formula, space group, case, method, volume per atom [Å³ per atom], lab value
ScCu2, I4/mmm, -, DFT-LDA, 14.1, -
TiNi5, F-43m, -, MACE-MPA-0 (machine-learned potential), 11.9, -
orthorhombic MnFe2Co4Ni5, Pmmm, under uniaxial strain of +3.6% in the [001] direction, MACE-MPA-0 (machine-learned potential), 11.4, -
orthorhombic AgInPBr, I2_12_12_1, external pressure of 4 GPa, PET-MAD-S 1.6 (machine-learned potential), 25.7, -
monoclinic Sn3Ge5, Pm, (001) plane strained biaxially by +1%, GGA-PBEsol, 27.7, -
HfTa3Si4, Pmmn, -, PET-OMAD-S (machine-learned potential), 15.9, -
rhombohedral CuCdSe2, R3m, -, PET-OMat-S (machine-learned potential), 24.9, -
Pb3SO6, Cmcm, -, rev-vdW-DF2, 18.1, Pb3SO6 (P21/m): volume = 16.23 Å³/atom (diffraction)
tetragonal MgCdTe2, I-42d, under uniaxial strain of +1% in the [001] direction, GGA-PBEsol, 33.8, -
cubic Ca2AuAs, Fm-3m, (110) plane strained biaxially by +1.5%, GGA-PBE, 24.6, -
cubic PdAu, Pm-3m, -, MACE-MPA-0 (machine-learned potential), 16.9, -
rhombohedral barium metatitanate, -, -, MACE-MPA-0 (machine-learned potential), 13.5, volume = 12.84 Å³/atom (diffraction)
cubic K2RbBiCl6, Fm-3m, -, PET-MAD-S 1.6 (machine-learned potential), 37.8, -
trigonal CaZn2Sb2, P-3m1, external pressure of 6 GPa, GGA-PBE, 23.5, CaZn2Sb2 (P-3m1) at ambient pressure: volume = 25.50 Å³/atom (diffraction)
tetragonal Zr2NS, P4/mmm, -, SevenNet-0 (machine-learned potential), 14.9, -
SrTiO2Se, Pmm2, -, revTPSS, 17.8, -
hexagonal La2HfN2Se2, P-6m2, -, MACE-MPA-0 (machine-learned potential), 21.3, -
Ge3SiO8, P2/m, -, GGA-PBEsol, 9.1, -
tetragonal PbSnSeTe, P4/mmm, external pressure of 2 GPa, GGA-PBEsol, 29.0, -
hexagonal Ti6VSiC4, P-6m2, -, PET-OMat-S (machine-learned potential), 12.2, -
PdZnAl6, Pmmm, -, GGA-PBEsol, 15.4, -
GeSi3O8, Immm, -1.5% biaxial strain in the (010) plane, PET-OMat-S (machine-learned potential), 8.2, -
hexagonal Sc2Al, P6_3/mmc, -, r²SCAN, 21.3, -
Cu2NiO4, Imma, -1.5% biaxial strain in the (001) plane, GGA-PBE, 10.1, -